| Formula | Symmetry | System | experimental value | Theory | Remark | Highest zone-center phonon [cm-1] |
|---|---|---|---|---|---|---|
| 2H-CuAlO₂ | P6₃/mmc | -0.8% isotropic strain within the (101̄0) plane | unstrained CuAlO2 (delafossite 3R, R-3m): highest zone-centre phonon = 773 cm⁻¹ (powder, 300 K, Raman spectroscopy) | GGA-PBEsol | without LO-TO splitting | 849 |
| hcp Co | P63/mmc | -1% uniaxial strain along [1-100] | - | PET-OMat-S (machine-learned potential) | without LO-TO splitting | 264 |
| chalcopyrite ZnSnP₂ | - | - | - | PET-OMat-S (machine-learned potential) | without LO-TO splitting | 342 |
| tetragonal ZrNi₆Al intermetallic | P4/mmm | - | - | HISS | without LO-TO splitting | 329 |
| tetragonal LiCuGa₂Se₄ (lithium copper gallium selenide) | I4̄2m | - | - | r²SCAN | without LO-TO splitting | 380 |
| α-GeTe | R3m | - | highest zone-centre phonon = 123 cm⁻¹ (Raman) | GGA-PBEsol | without LO-TO splitting | 119 |
| triclinic ZnIn₃AsS₄ | P1 | - | - | r²SCAN+D4 | without LO-TO splitting | 325 |
| tetragonal MgTiAgIn intermetallic | P4mm | - | - | HSE | without LO-TO splitting | 213 |